Calculated properties

formula & space group & theory & volume per atom [A^3/atom] & experimental value \\
\hline
AlCo$_2$Fe & P4/mmm & DFT (r2SCAN) & 11.4 & - \\
C$_2$InSc$_4$Si & P$\bar{6}$m2 & DFT (r2SCAN) & 17.5 & - \\
Nb$_5$Ru$_4$V & P4/mmm & DFT (r2SCAN) & 15.7 & - \\
BRb$_3$S$_{11}$Ta$_2$ & Cc & r2SCAN+rVV10 & 25.6 & - \\
AlFe$_2$Si & Fm$\bar{3}$m & DFT (r2SCAN) & 10.7 & - \\
O$_8$SrTiV$_2$ & C2/c & DFT (r2SCAN) & 14.2 & - \\
AgBa$_2$F$_2$O$_2$ & I4/mmm & DFT (r2SCAN) & 18.0 & - \\
Fe$_{12}$P$_7$Tm$_2$ & P$\bar{6}$ & DFT (r2SCAN) & 12.4 & - \\
BiCaF$_5$ & P2$_1$/c & DFT (r2SCAN) & 14.3 & - \\
InS$_4$Zr$_2$ & P2/m & r2SCAN+rVV10 & 25.1 & - \\
C$_{11}$H$_7$N$_5$ & Cc & r2SCAN+rVV10 & 10.0 & volume 10.52 Å³/atom (180 K, diffraction) \\
Cs2CaHgSb2 & Ibam & r2SCAN+rVV10 & 39.0 & - \\
CuMnSrTe$_3$ & P2$_1$/m & r2SCAN+rVV10 & 27.4 & - \\
C24H32N10NiO10 & P-1 & r2SCAN+rVV10 & 8.9 & - \\
AsLaORu & P4/nmm & DFT (r2SCAN) & 18.2 & - \\
AlGaPtRu & F$\bar{4}$3m & DFT (r2SCAN) & 13.8 & - \\